compound  symmetry  experiment  theory  remark  result
HfN₂Sc  R3̄m, no. 166  -  PBEsol  -  net magnetic moment 0.00 μB/atom
Au₂PrSi₂  I4/mmm, no. 139  -  r2SCAN  -  density 10.22 g/cm³; energy above competing phases -31 meV/atom; states at Fermi level 0.23 per eV per atom
Zr5Al3C  P63/mcm  -  r2SCAN  -  shear modulus 69 GPa; Young's modulus 171 GPa
Cs8Cd7FeIn8F48  Cm  -  HSE06  -  calculated band gap 1.85 eV
BMnY (001) surface  P4/nmm, no. 129  -  r2SCAN  -  surface energy 0.86 J/m2
GaGeNi  F4̄3m, no. 216  -  r2SCAN  -  density 7.51 g/cm³; energy above competing phases 30 meV/atom; cohesive energy 4.06 eV/atom; states at Fermi level 0.33 per eV per atom
TmCuMo2O8  P2/c  -  r2SCAN  4f moments left out  net magnetic moment 0.00 μB/atom
Al₃Hf₂Mn  R3̄m, no. 166  -  r2SCAN  -  shear modulus 99 GPa; Young's modulus 233 GPa
C₃Hf₂Nb  Pnma, no. 62  -  r2SCAN  -  formation energy -0.95 eV/atom
Nd₄O₂₂Si₄V₅  P1̄, no. 2  Nd4O22Si4V5 (C2/m): volume = 11.53 Å³/atom (293 K, diffraction)  r2SCAN+U  -  volume 11.6 Å³/atom
IS₄V  P1̄, no. 2  -  r2SCAN  -  density 3.06 g/cm³; energy above competing phases 20 meV/atom; cohesive energy 3.49 eV/atom; states at Fermi level 0.30 per eV per atom
Ac₂I₂Pb  P3̄m1, no. 164  -  r2SCAN+rVV10  -  density 6.85 g/cm³; energy above competing phases -15 meV/atom; cohesive energy 4.10 eV/atom
Li₂ZnSiO₄ (lithium zinc silicate)  Pc, no. 7  -  HSE06  -  calculated band gap 5.90 eV
Hf₃Se₂  P6₃/mmc, no. 194  -  r2SCAN  -  shear modulus 77 GPa; Young's modulus 194 GPa
Ba₃Mo₂O₉  R3̄c, no. 167  -  HSE06  -  calculated least direct gap 4.27 eV
ThCr2Si2-type Co₂Si₂Sm  -  -  PBEsol  -  mean energy of a set of vacancies 2.34 eV